Simulation summary

Calculations on Ba2GeO4 (barium orthogermanate) (Ama2) with rigid-ion Morse (force field) yield a softest optical mode frequency at q = 0 (negative if unstable) of 19.48 1/cm.
With PET-OMAD-S (machine-learned potential), we obtain for AlLaAgIn (F-43m) a stiffness matrix element C11 of 57.21 GPa, a stiffness matrix element C12 of 64.56 GPa and a stiffness matrix element C44 of -2.28 GPa.
With rev-vdW-DF2, we obtain for Tl2SrSnTe4 (I-42m) a computed minimum direct band gap of 0.378 eV.
Calculations on B4PAsSb2 (Pmm2) (pressure: 3 GPa) with r²SCAN yield an a of 3.474 Å, a cell parameter along the b axis of 3.477 Å, a c-axis lattice parameter of 9.894 Å, a calculated density of 5.455 g/cm^3, a mean nearest-neighbor separation of 2.108 Å and a minimum first-shell coordination distance d_min of P of 2.029 Å.
With r²SCAN, we obtain for ScAl5N6 (P31m) an electron band mass of 1.05 m₀.
Calculations on Ta2SiGe3 (Cm) with PBEsol yield a ΔEf of -0.3 eV/atom.
Calculations on Al5N2P2As (R3m) (uniaxial strain ε = -1% along [1-100]) with PET-OMat-S (machine-learned potential) yield a total energy per atom referenced to zero strain of 0.541 meV per atom and an axial stress under uniaxial loading (tensile positive) of -1.057 GPa.
With LDA, we obtain for Hf2S3 (R-3m) a mean density of states in a window of roughly ±0.2 eV centred on EF of 0.267 states/eV per atom.
With r²SCAN, we obtain for Co4SiGe (Imma) (same cell size and shape as Pd4SiGe) (remark: doubtful) a softest optical mode frequency at q = 0 (negative if unstable) of -761.0 1/cm.
Calculations on MgAg4P2 (P42/mnm) with PBEsol yield a softest optical mode frequency at q = 0 (negative if unstable) of -65.55 1/cm.
Calculations on 2H-SiC (P63mc) (+0.5% uniaxial strain along [11-20]) with PBEsol yield a mean atomic volume of 10 Å³ per atom. Measurements on unstrained SiC (P63mc) find a volume of 10.34 Å³/atom (diffraction).
Calculations on InHgF3 (Pm-3m) with vdW-DF-cx yield an electron band mass of 0.83 m₀.
With r2SCAN+D3(BJ), we obtain for Ag2N2C2SO (Pm) a softest optical mode frequency at q = 0 (negative if unstable) of 24.70 1/cm.
With PET-OMat-S (machine-learned potential), we obtain for W3Mo3Rh2 (P-4m2) (remark: without LO-TO splitting) a highest Γ-point phonon frequency of 237 1/cm.
With HISS, we obtain for Cu5ZnAl2 (Cmmm) (same cell size and shape as Ni5ZnAl2) a mean density of states in a window of roughly ±0.2 eV centred on EF of 0.171 states/eV per atom.
With PBEsol, we obtain for Ba4N2HI (R-3m) (remark: without LO-TO splitting) a highest Γ-point phonon frequency of 705 1/cm.
Calculations on IrSnTe (P21/c) with PET-OMat-S (machine-learned potential) yield a mean atomic volume of 23 Å³ per atom.
With GFN1-xTB (tight binding), we obtain for Si2CGe (Fmm2) (-2.4% uniaxial strain along [001], other dimensions held) a softest optical mode frequency at q = 0 (negative if unstable) of 131.1 1/cm.
Calculations on Ti2Hf3WC3 (P3m1) with LDA yield a ΔEf of -0.6 eV/atom.
Calculations on BaCa4Cd (P4/mmm) with PET-OMAD-S (machine-learned potential) yield a bulk modulus of 18 GPa.
Calculations on Mg2Si (magnesium silicide) (Fm-3m) with BEEF-vdW yield a mean atomic volume of 21 Å³ per atom. In experiments on it, the volume is 21.22 Å³/atom (diffraction).
Calculations on Y2C3N6 (C2/m) with r²SCAN (remark: doubtful) yield a directional harmonic mean hole mass ⟨1/mh*⟩⁻¹ of 1.562 m₀.
With HISS, we obtain for CsYHgBr6 (P312) a computed band gap of 3.8 eV.
Calculations on CaZnGe (P63mc) (pressure: 0.5 GPa) with r²SCAN (remark: doubtful: it relaxed to a cell whose proportions differ from the given one's by over 8%; without LO-TO splitting) yield a highest Γ-point phonon frequency of 242 1/cm.
With HSE06, we obtain for Sc3Pt2In (P4/mmm) a computed band gap of 0.0 eV.
With PBEsol, we obtain for CsNa2RhCl6 (R-3) (same cell size and shape as CsAg2RhCl6) (remark: without LO-TO splitting) a highest Γ-point phonon frequency of 324 1/cm.
Calculations on Al2Ga2PAs3 (Pmm2) with DSH yield a computed band gap of 2.1 eV.
With PBEsol, we obtain for Hg3Mg3S5Te (P3m1) (same cell size and shape as Cd3Mg3S5Te) a computed band gap of 0.0 eV.
With r²SCAN, we obtain for Hf4IrAu (P4/mmm) (remark: without LO-TO splitting) a highest Γ-point phonon frequency of 177 1/cm.
With rev-vdW-DF2, we obtain for Ge2Sb2S2Te3 (R3m) a ΔEf of -0.1 eV/atom.
With HSE06, we obtain for CsTaF6 (cesium hexafluorotantalate) (Fm-3m) a bulk modulus of 11 GPa.
With PET-OMAD-S+D3(BJ) (machine-learned potential), we obtain for InGa3Al2Sb6 (Pmm2) a VRH shear modulus G of 25.54 GPa, a Young's modulus (Voigt–Reuss–Hill average) of 65.90 GPa, a ν (Hill average) of 0.290, an empirically predicted hardness HV of 3.857 GPa, a longitudinal sound speed in the polycrystalline material of 4.017 km s⁻¹ and a polycrystalline shear wave velocity of 2.184 km s⁻¹.